Computed values

Calculations on RuPt (P4/mmm) (+5.4% shear strain between [100] and [001]) with vdW-DF3-opt2 yield a computed band gap E_g of 0.00 eV.

Calculations on Nb10CoRh (C2/m, No. 12) ((100) plane strained biaxially by -1.5%) with DFT-HSE06 yield a computed band gap E_g of 0.00 eV.

With HLE16, we obtain for SrAlInSnO6 (R3) (-2% biaxial strain in the (11-20) plane) a computed band gap E_g of 4.10 eV.

Calculations on NbNi3 (Pmmn, No. 59) with v2-sregTM yield a computed band gap E_g of 0.00 eV.

With TPSSh, we obtain for CaV2O6 (C2/m, No. 12) (-0.5% strain applied along the [001] axis) a computed band gap E_g of 3.90 eV.

With HSE12s, we obtain for InAl5P4As2 (P3m1, No. 156) (in the unit cell of InAl5P4Sb2) a computed band gap E_g of 1.41 eV.

With M08-HX, we obtain for ZnO (P3m1, No. 156) a computed band gap E_g of 5.93 eV. In the lab, ZnO (phase not stated) shows a band gap of 3.37 eV (bulk literature value).

With DFT-HSE06, we obtain for In5GaP5As (P3m1) (+1% biaxial strain in the (11-20) plane) a computed band gap E_g of 0.79 eV.

Calculations on ZnSc2SnN4 (I-4, No. 82) with WC yield a computed band gap E_g of 2.12 eV.

Calculations on LiO (C2/m, No. 12) (under uniaxial strain of -3.6% in the [010] direction, other dimensions fixed) with SCAN yield a computed band gap E_g of 3.15 eV. In the lab, unstrained LiO (P63/mmc) shows an optical gap of 3.0 eV (powder, 295 K, UV/Vis diffuse reflectance).

Calculations on K2RbBiF6 (R3, No. 146) ((11-20) plane strained biaxially by +3%) with DFT (LDA) yield a computed band gap E_g of 4.84 eV.

With DFT-HSE06, we obtain for AgHgPS4 (Pc, No. 7) a computed band gap E_g of 2.58 eV. In experiments on AgHgPS4 (Pc), the band gap is 2.63 eV (optical band gap).

Calculations on TiS2 (Pbca, No. 61) with GFN1-xTB (tight binding) yield a computed band gap E_g of 0.49 eV. Experimentally, TiS2 (C6 (CdI2 type), P-3m1) has an optical gap of 0.7 eV (298 K, near-stoichiometric, slightly Ti-rich).

Calculations on BaCaCu2Zn2 (P-3m1, No. 164) (in the unit cell of BaCaAg2Zn2) with DFT-r2SCAN yield a computed band gap E_g of 0.00 eV.

With HISS, we obtain for SnTiS2Se2 (P3m1, No. 156) a computed band gap E_g of 1.06 eV.

With DFT-PBEsol, we obtain for Li2MgSiSe3S (P1, No. 1) (in the unit cell of Li2MgGeSe3S) a computed band gap E_g of 2.86 eV.

With DFT-r2SCAN, we obtain for Cu3C (R-3c) a computed band gap E_g of 0.00 eV.

Calculations on AlO (Immm, No. 71) with DFT-r2SCAN yield a computed band gap E_g of 2.23 eV.

With PBEsol+SOC, we obtain for MnPdNi10 (C2/m, No. 12) a computed band gap E_g of 0.00 eV.

Calculations on TaNbWC3 (Fmm2, No. 42) with BEEF-vdW yield a computed band gap E_g of 0.00 eV.

Calculations on tetragonal zircon BiVO4 (I41/amd) with DD-r2SCANH yield a computed band gap E_g of 4.23 eV.

Calculations on InGa2B2As5 (R3m, No. 160) (at 1.5 GPa) with HISS yield a computed band gap E_g of 0.62 eV.

With evGW0@r2SCAN, we obtain for CdB2SiO6 (R-3, No. 148) a computed band gap E_g of 6.99 eV.

With vdW-DF-cx, we obtain for geikielite (MgTiO3) (R-3) (-4.5% uniaxial strain along [0001]) a computed band gap E_g of 3.52 eV. As measured, unstrained MgTiO3 (R-3) has a band gap of 3.7 eV (298 K).

With HSEsol, we obtain for Cu2SiSe3 (Imm2) (at 2 GPa) (remark: doubtful) a computed band gap E_g of 0.62 eV.

With DFT-PBEsol, we obtain for c-BAs (under +1.8% shear between [110] and [001]) a computed band gap E_g of 0.99 eV. In experiments on unstrained BAs (cubic, F-43m), the band gap is 1.81 eV.

Calculations on TiTaNb2Ge2 (P4mm) with MS-B86bl yield a computed band gap E_g of 0.00 eV.

Calculations on AlB2-type VB2 (P6/mmm, No. 191) (under +3% shear between [0001] and [1-100]) with PBEsol+DMFT yield a computed band gap E_g of 0.00 eV. In experiments on unstrained VB2 (P6/mmm), the band gap is 0 eV (a metal, no gap).

Calculations on SbGa3Se4S2 (Cm, No. 8) with DFT-HSE06 yield a computed band gap E_g of 1.64 eV.

With DFT-PBEsol, we obtain for Ca6SnO8 (Fm-3m, No. 225) (at 4.5 GPa) a computed band gap E_g of 3.38 eV.

With DFT-PBEsol, we obtain for CoAlSb (F-43m, No. 216) a computed band gap E_g of 0.00 eV.

With HISS, we obtain for SrMnSnSb (Cmcm) a computed band gap E_g of 0.00 eV.